{"formula": "triclinic C16H12N8Se2", "sg": "P-1, #2", "case": "pressure: 3 GPa", "xc": "mBJ", "calculated band gap [eV]": 2.33}
{"formula": "tetragonal TiHfCa2O6", "sg": "I4/m, #87", "xc": "HSE06", "calculated band gap [eV]": 4.61}
{"formula": "orthorhombic dinitrogen monoxide", "sg": "Pnma, #62", "case": "pressure: 6 GPa", "xc": "rev-vdW-DF2", "calculated band gap [eV]": 5.29}
{"formula": "monoclinic BiSnSe2", "sg": "P21/m, #11", "xc": "HSE06", "calculated band gap [eV]": 0.00}
{"formula": "hexagonal Swarts reagent", "sg": "P63/mmc, #194", "lab value": "SbF3 (Ama2): optical gap 4.3 eV (UV-vis-NIR absorption edge)", "xc": "rSCAN", "calculated band gap [eV]": 4.54}
{"formula": "tetragonal Ir4RhHf5", "sg": "P4/mmm, #123", "xc": "PBEsol+DMFT", "calculated band gap [eV]": 0.00}
{"formula": "cubic SnMg7", "sg": "Fm-3m, #225", "xc": "HSEsol", "calculated band gap [eV]": 0.00}
{"formula": "monoclinic AgAuPt7Pd2", "sg": "Cm, #8", "case": "under biaxial strain of -0.5% in the (010) plane", "xc": "WC", "calculated band gap [eV]": 0.00}